DFT results

monoclinic YScNb₂O₈ (P2), under biaxial strain of +0.75% in the (001) plane by DFT-PBEsol -> theoretical minimum direct band gap 3.577 eV
Mo2SSe3 (P-6m2), -1.5% biaxial strain in the (0001) plane by GFN1-xTB (tight binding) (remark: doubtful: it relaxed to a cell whose proportions differ from the given one's by over 8%) -> conduction-band effective mass 1.40 m_0
monoclinic PtNiGe₂ (P2₁/c), -3.6% [001] uniaxial strain by DFT-PBEsol -> D(E) averaged from about 0.4 eV below to about 0.4 eV above E_F 0.326 states/eV per atom, σ (uniaxial, tension positive) -5.595 GPa
In2AlN2Sb (Imm2) by DFT-PBEsol -> D(E) averaged from about 0.2 eV below to about 0.2 eV above E_F 0.266 states/eV per atom
trigonal LaAl₂TiO₆ (P3m1) by DFT-PBE -> theoretical band gap 0.00 eV
SrTi2ZrO6 (P4/mmm), at 8 GPa by DFT-PBE -> V/N 11.3 Å3/atom
tetragonal MoAlN₂ (P4/mmm) by r2SCAN+rVV10 (remark: doubtful) -> D(E) averaged from about 0.2 eV below to about 0.2 eV above E_F 0.444 states/eV per atom, Fermi velocity averaged over the Fermi surface 5.979 10⁵ m/s
NiAs-type MgTe (P63/mmc), +2% biaxial strain in the (10-10) plane, other dimensions held by GW (G0W0@PBE) -> theoretical band gap 1.63 eV; vs expt.: unstrained MgTe (phase not stated): band gap 3.5 eV (approximate)
rhombohedral ordered Mg₀.₅Cd₀.₅SnO₃ (R3) by SevenNet-l3i5+D3(BJ) (machine-learned potential) -> V/N 12.3 Å3/atom
orthorhombic W₂MoSi₆ (C222), +4.5% [100] uniaxial strain by DFT-PBEsol -> cell length a 4.782 Å, length of lattice vector b 7.912 Å, lattice parameter c 6.508 Å, ρ 8.526 g/cm³, mean distance to the closest neighbouring atom 2.543 Å, min. Mo–1NN distance 2.565 Å
monoclinic ordered Ta₀.₇₅Nb₀.₂₅As₀.₇₅P₀.₂₅ (C2) by DFT-PBE -> min. As–1NN distance 2.601 Å, distance from arsenic to the furthest atom in its first coordination sphere 2.643 Å
hexagonal Sn (P6₃/mmc) by DFT-PBEsol -> V/N 35.4 Å3/atom; vs expt.: Sn (I41/amd): volume 27.06 Å³/atom (298 K, diffraction)
zinc blende BeSe, -1% [110] uniaxial strain by MS2 -> energy relative to the unstrained structure 0.883 meV/atom, σ (uniaxial, tension positive) -1.525 GPa
rock-salt TiN (Fm-3m) by DFT-PBEsol -> V/N 9.4 Å3/atom; vs expt.: volume 9.49 Å³/atom (diffraction)
rhombohedral perovskite GaLaO₃, under biaxial strain of +2.4% in the (0001) plane by PET-MAD-S 1.6+D3(BJ) (machine-learned potential) (remark: without LO-TO splitting) -> highest optical phonon frequency at Γ 669 cm⁻¹
monoclinic Rb₃MnGe₂O₇ (C2/c) by PBE+U -> maximum site-projected spin moment 3.810 μ_B
CdCl2-type MnCl₂ by rev-vdW-DF2 (remark: not the ground state) -> V/N 22.4 Å3/atom
monoclinic In₅ScN₆ (Cm) by DFT (LDA) -> conduction-band effective mass 0.08 m_0
TaSiC2 (P63mc), +1.5% biaxial strain in the (0001) plane by DFT-PBEsol -> cell length a 3.238 Å, lattice parameter c 10.96 Å, ρ 7.779 g/cm³, mean distance to the closest neighbouring atom 1.968 Å, min. Ta–1NN distance 2.051 Å, distance from tantalum to the furthest atom in its first coordination sphere 2.144 Å
B2 CoFe (Pm3̄m), under 6 GPa pressure by rSCAN -> theoretical band gap 0.00 eV; vs expt.: CoFe (phase not stated) at ambient pressure: band gap 0 eV (metallic, no gap)
NaCl-type BaTe by PET-OMat-S (machine-learned potential) -> longitudinal sound velocity v_l (polycrystalline) 3.163 km/s, transverse sound velocity v_t of the polycrystalline aggregate 1.801 km/s, Debye temperature from elastic constants 168.1 K
tetragonal Li₂MnF₆ (P4₂/mnm) by PBEsol0 -> total magnetic moment per atom 0.33 Bohr magnetons per atom
rhombohedral Fe₂OS (R3m) by PET-OMat-S (machine-learned potential) (remark: doubtful: it relaxed to a cell whose proportions differ from the given one's by over 8%) -> V/N 13.9 Å3/atom
rhombohedral ordered Cd₀.₅Zn₀.₅Se (R3m) by DFT-PBE -> V/N 26.7 Å3/atom